Simulation summary

YSbSe3 (P21/m)
functional: r2SCAN+rVV10
⟨q_Bader⟩(Y): 1.94 e
⟨q_Bader⟩(Sb): 1.03 e
⟨q_Bader⟩(Se): -0.99 e

C20H15N2OP (P-1)
functional: r²SCAN
electronic band gap at the r2SCAN level without SOC: 2.70 eV

Ca2Pd4GaSn3 (P-4m2)
functional: r²SCAN
450 nm reflectance: 50 %
550 nm reflectance: 71 %
633 nm reflectance: 75 %
650 nm reflectance: 75 %

Ti2Mn (I4/mmm)
functional: r²SCAN
450 nm reflectance: 57 %
550 nm reflectance: 56 %
633 nm reflectance: 54 %
650 nm reflectance: 55 %

Y2Co2Si (C2/c)
functional: r²SCAN
Y-4d N(EF) per eV per Y atom: 0.45
Co-3d N(EF) per eV per Co atom: 0.46
Si-3p N(EF) per eV per Si atom: 0.20

LaTaN3 (C2/m)
functional: r²SCAN
formation energy: -1.35 eV atom⁻¹

Gd2Zn(SO4)2(TeO3)2 (P-1)
functional: r²SCAN
net magnetic moment μ: 0.67 μ_B/atom

Sr2PbSnSe4 (P2/m)
functional: r2SCAN+rVV10
occupation n_6s per Pb atom: 2.0
centroid of the occupied Pb 6s PDOS (E_VBM = 0): -7.26 eV
occupation n_6p per Pb atom: 1.6
occupation n_5s per Sn atom: 1.9
centroid of the occupied Sn 5s PDOS (E_VBM = 0): -5.39 eV
occupation n_5p per Sn atom: 1.6

Fr2AgAuCl6 (I4/mmm)
functional: r2SCAN+rVV10 shifted to the HSE06 gap
refractive index n (λ → ∞): 2.64
electronic contribution to the dielectric constant: 6.99
double refraction at long wavelengths: 0.972
birefringence at 589 nm: 0.226
E_onset (direct absorption, α = 1/μm): 1.23 eV
calculated blueshift of the absorption onset from the bandgap: 0.09 eV

Rh2IrZn (Cm)
functional: r²SCAN
Rh-4d N(EF) per eV per Rh atom: 1.16
Ir-5d N(EF) per eV per Ir atom: 1.22
Zn-3d N(EF) per eV per Zn atom: 0.030

ScMgRuPt (F-43m)
functional: r²SCAN
atomic volume: 15.9 Å^3/atom

Au2Zn2Sn (I4/mmm)
functional: r²SCAN
width of the hyperbolic region: 0.00 eV
mean ε2 over 800–2500 nm (interband only, no Drude term): 59

LaZn4 (Cmcm)
functional: r²SCAN
remark: metallic, and in good metals electrons carry most of the heat
κel at room temperature from the Wiedemann–Franz relation: 16 W m-1 K-1
bulk modulus divided by modulus of rigidity: 2.21
longitudinal wave speed cL: 4.18 km/s
speed of sound (transverse waves): 2.22 km/s
average sound velocity: 2.48 km/s
TD: 275 K
glass limit of κ_lat: 0.67 W m-1 K-1

Ba8AuZn2 (C2/m)
functional: r²SCAN
d ln M/d ln V: 0.28

LiGdSeS (R3m)
functional: r2SCAN shifted to the HSE06 gap
real part of the refractive index at 589 nm with the electric field perpendicular to c: 2.65
refractive index for 589 nm light polarised parallel to the c-axis: 2.51

U2Se3S (C2/m)
functional: r2SCAN+rVV10
energy above the ground-state hull: 35 meV/atom
cohesive energy: 5.45 eV atom⁻¹
crystallographic density Dx: 7.43 g/cm^3
formation energy per atom including spin-orbit coupling: -1.586 eV atom⁻¹

Sc2HfTi3N6 (C2/m)
functional: r²SCAN
plasma frequency: 5.45 eV
RMS Fermi velocity: 5.79 ×10⁵ m/s
ρ·λ: 10.2 ×10⁻¹⁶ Ω m²
ωp,min: 5.28 eV
maximum Drude plasma frequency: 5.74 eV
ρλ along the most favorable axis: 9.24 ×10⁻¹⁶ Ω m²

CrB2 (R-3m)
functional: r²SCAN
formation energy: -0.34 eV atom⁻¹
measured: CrB2 (P6/mmm): formation enthalpy = -119 kJ/mol (at 298 K, by solute-solvent drop calorimetry)

Tl6SnCl8 (R-3)
functional: r2SCAN+rVV10 shifted to the HSE06 gap
real part of the refractive index at 589 nm with the electric field perpendicular to c: 2.22
refractive index for 589 nm light polarised parallel to the c-axis: 2.24

C2H8NNaO6P2 (P-1)
functional: r2SCAN+rVV10
energy above the ground-state hull: 82 meV/atom
cohesive energy: 4.40 eV atom⁻¹
crystallographic density Dx: 2.04 g/cm^3

NiAl2GeO6 (R3)
functional: r2SCAN+U
separation of the two highest valence bands in the VBM spin channel: 0.00 eV

YZr5Zn6 (Immm)
functional: r²SCAN
CIELAB lightness L*: 79
a* value: 1
b* (CIELAB color): 2
C* (CIELAB color): 2

EuNi2B2C (I4/mmm)
functional: r²SCAN
ratio of absorption cross-section to particle volume for a small sphere suspended in water at wavelengths of 400 to 700 nm: 17 μm²/μm³
ratio of absorption cross-section to particle volume for a small sphere suspended in water at wavelengths of 700 to 1350 nm: 6.0 μm²/μm³

MgInF3 (C2/m)
functional: r2SCAN+rVV10
occupation n_5s per In atom: 1.6
centroid of the occupied In 5s PDOS (E_VBM = 0): -2.04 eV
occupation n_5p per In atom: 0.7
centroid of the occupied In 5p PDOS (E_VBM = 0): -3.14 eV
occupation n_2p per F atom: 5.8
centroid of the occupied F 2p PDOS (E_VBM = 0): -4.76 eV